DFT results

lithium iodate (P63), at 2.5 gigapascals | HSE06 hybrid DFT | calculated VBM–CBM gap: 4.9 eV [experimental value: LiIO3 (P63) at ambient pressure: band gap 4.0 eV (room-temperature experimental gap)]
tin(II) sulfide (Cmc21), -4.5% biaxial strain in (001), no Poisson relaxation | HSE06 hybrid DFT | calculated VBM–CBM gap: 1.0 eV [experimental value: unstrained SnS (phase not stated): band gap 1.1 eV (indirect, bulk)]
CdSiF6 (R-3), (10-10)-plane biaxial strain: -1% | HSE06 hybrid DFT | calculated VBM–CBM gap: 7.5 eV
LaTaN2O (Ima2) | DD-r²SCANH | calculated VBM–CBM gap: 1.9 eV [experimental value: LaTaN2O (perovskite): optical gap 2.0 eV (powder, from absorption onset wavelength, diffuse reflectance)]
ordered In0.625Al0.375As (R3m), keeping the In5Al3P8 lattice | HSE06 hybrid DFT | calculated VBM–CBM gap: 1.4 eV
magnesium silicon nitride (Cm) | HSE06 hybrid DFT | calculated VBM–CBM gap: 3.8 eV [experimental value: MgSiN2 (Pna21): band gap 5.6 eV (X-ray emission and absorption)]
AlAsSiSe (P3m1), -1% strain applied along the [11-20] axis | rVV10 | calculated VBM–CBM gap: 0.8 eV
chalcopyrite AIS | HSE06 hybrid DFT | calculated VBM–CBM gap: 1.5 eV [experimental value: band gap 1.9 eV (chalcopyrite, direct, at unspecified low temperature, electroreflectance)]
MgScTiCSn (Pmmm) | r²SCAN+rVV10 | calculated VBM–CBM gap: 0.0 eV
Ba-Ga compound Ba5Ga (P4/mmm) | HSE06 hybrid DFT | calculated VBM–CBM gap: 0.0 eV
ordered Sn0.5Si0.5S0.5Se1.5 (P3m1) | HSE06+D3(BJ) | calculated VBM–CBM gap: 1.1 eV
monoclinic ZrO2 (P21/c) | AM05 | calculated VBM–CBM gap: 3.6 eV [experimental value: band gap 5.5 eV]
Ba2MgIn3 (Cm), -0.75% biaxial strain in the (001) plane | HISS | calculated VBM–CBM gap: 0.0 eV
Ti-Nb-Mo compound TiNb2Mo3 (Cmmm) | HSE06 hybrid DFT | calculated VBM–CBM gap: 0.0 eV
Co-Cu-In compound CoCu2In2 (P3m1), at 16 gigapascals | r²SCAN+rVV10 | calculated VBM–CBM gap: 0.0 eV
ZnRhF6 (zinc rhodium fluoride) (R-3) | HISS | calculated VBM–CBM gap: 3.5 eV
rock-salt zinc(II) oxide | r2SCAN meta-GGA | calculated VBM–CBM gap: 1.5 eV [experimental value: ZnO (P63mc): band gap 3.4 eV (298 K)]
Zr3S4Se2 (P3m1) | r²SCAN+D3(BJ) | calculated VBM–CBM gap: 0.9 eV
ordered Ge0.25Si0.75 (Fmm2) | GGA-PBEsol (remark: doubtful: the gap is so narrow that the bands may be crossed or inverted) | calculated VBM–CBM gap: 0.0 eV
Sc2Ti2O7 (scandium titanium oxide) (C2/m) | HSE06 hybrid DFT | calculated VBM–CBM gap: 5.4 eV
ordered In0.2Al0.8P (R3m), at 3 gigapascals | HSE06 hybrid DFT | calculated VBM–CBM gap: 1.7 eV
ordered GeS0.5Se0.25Te0.25 (Cm), at 0.5 gigapascals | B3LYP | calculated VBM–CBM gap: 1.0 eV
MgLu2GeO6 (R3), +2.4% biaxial strain in (0001), no Poisson relaxation | revPBE0 | calculated VBM–CBM gap: 6.3 eV
Ga2AlP3 (I-4m2), at 3 GPa | LMBJ | calculated VBM–CBM gap: 2.3 eV